DFT results

Task: estimate the rSCAN result for Ag2CuRu (space group I-4m2).
Answer: net magnetic moment μ 0.47 μ_B/atom

Task: estimate the r2SCAN meta-GGA result for monoclinic Ti2Zr2N3 (titanium zirconium nitride) (space group C2/m, No. 12).
Answer: room-temperature resistivity 26.3 micro-ohm cm

Task: estimate the DFT-LDA result for orthorhombic WO2F2 (space group Cmcm, No. 63).
Answer: calculated band gap 2.11 eV

Q: What does rev-vdW-DF2 give for Sn2Ge2SSe3 (space group Pm) (+1% biaxial strain in the (001) plane)?
A: The volume is 26.3 Å³ per atom.

Q: What does HSE06 hybrid DFT give for hexagonal intermetallic LaCu2In3 (space group P6/mmm, No. 191)?
A: The bulk modulus is 73 GPa.

Task: estimate the r2SCAN meta-GGA result for FeVF6 (space group Fm-3m) (on the lattice of FeNbF6) (remark: doubtful: the cells may be in different spin or electronic states, so their differences needn't come from the stated change).
Answer: density of states within about 0.2 eV of the Fermi energy 1.506 states/eV per atom and spin polarization near the Fermi level 35.66 %

Q: What does HSE06 hybrid DFT give for YTaO4 (space group I41/amd)?
A: The calculated lowest direct band-gap energy E_dir is 6.024 eV.
In experiments on YTaO4 (C2/c), the band gap is 5.0 eV (transmittance).

Task: estimate the HSE06 hybrid DFT result for orthorhombic ordered YIn0.5Al0.5 (space group Amm2, No. 38) (at the lattice parameters of Y2InSn).
Answer: calculated band gap 0.00 eV

Task: estimate the HSE06 hybrid DFT result for tetragonal TiNiCuSi2 (titanium nickel copper silicide) (space group I-4m2, No. 119) (at the lattice parameters of ZrNiCuSi2).
Answer: calculated band gap 0.00 eV

Task: estimate the r2SCAN meta-GGA result for tetragonal MgZnGeSe4 (space group I-4, No. 82).
Answer: static dielectric constant ε0 9.0

Task: estimate the DFT-LDA result for rhombohedral Sn3Si4C3 (space group R3m, No. 160).
Answer: calculated band gap 0.00 eV

Q: What does HSE06+D3 give for hexagonal ordered BCl1.5I1.5 (space group P-6, No. 174) (at 0.5 GPa)?
A: The calculated lowest direct band-gap energy E_dir is 3.866 eV.